Au5Ag [Cmmm], (010) surface, 12.4 Å film / GGA-PBEsol / average DOS within approximately ±0.2 eV of the Fermi level 0.327 states/eV per atom
(0001)-oriented hexagonal Ca1 Cu3 Mg3 surface [#176], 4.2 Å film / HSE / computed VBM–CBM gap 0.00 eV
TaPtS2Se2 [P3m1] / HSE / average DOS within approximately ±0.4 eV of the Fermi level 0.237 states/eV per atom
cubic Ge1 Sn1 V6 [#200], Sn-site Ga (Ga<sub>Sn</sub>), 1 in 4 / GGA-PBEsol / average DOS within approximately ±0.4 eV of the Fermi level 1.318 states/eV per atom
monoclinic Nb2 Se1 [#12] / GGA-PBEsol / atomic volume 18.2 A^3/atom [lab value: volume 18.51 Å³/atom (diffraction)]
(11-20)-oriented trigonal Br6 K1 Na1 Te1 surface [#149], 7.3 Å film / GGA-PBEsol / computed min. direct gap 2.249 eV
Y2Se3 [Fddd], (001) surface, 18.1 Å film / HSE / valence band maximum below the vacuum level 5.72 eV
tetragonal C1 Si9 [#82], neutral interstitial H atom (H<sub>i</sub>), 30-atom cell, Si-rich / GGA-PBEsol / E<sub>form</sub> 1.34 eV
cubic Mn1 Mo2 Ti1 [#216], Mn-site Fe (FeMn), 1 in 8 / r²SCAN / length of lattice vector a 6.115 Å / mean distance between the dopant and its 8 nearest neighbours 2.651 Å / ΔV/V (per-atom volumes) -0.118 %
(100)-oriented monoclinic Cu5 Mg1 surface [#12], 15.5 Å film / PET-OMAD-S (machine-learned potential) / surface energy σ 1.85 J/m²
Sb2STe2 [R-3m], sheet, 1 layer / HISS / computed VBM–CBM gap 1.34 eV
tetragonal Au1 Ca1 Cu1 Ge2 [#119], neutral Au vacancy (VAu), 25-atom cell, from the pure elements / GGA-PBEsol / E<sub>form</sub> 0.81 eV
tetragonal Co1 Mn1 Si2 [#123] / rSCAN / average DOS within approximately ±0.4 eV of the Fermi level 0.278 states/eV per atom
(10-10)-oriented hexagonal Co1 Ta1 surface [#194], 12.9 Å film / mBEEF (remark: doubtful: it includes the strain energy of another functional's geometry) / surface energy σ 2.90 J/m²
(001)-oriented orthorhombic Mg2 Pd1 Y1 surface [#63], 4.1 Å film / r²SCAN / surface energy σ 1.07 J/m²
monoclinic BaMoO<sub>4</sub> (barium molybdate) [#15], Mo-site Si (SiMo), 1 in 4 / HSE / computed largest eigenvalue gap in the neighborhood of the Fermi level 3.026 eV / computed E<sub>gap</sub> (HOMO-LUMO) 2.074 eV / total spin moment m<sub>s</sub> of the cell 2 Bohr magnetons / maximum local spin moment 0.484 Bohr magnetons [lab value: BaMoO4 (I41/a): optical gap 4.43 eV (at an unstated temperature, by optical absorption, on a single crystal)]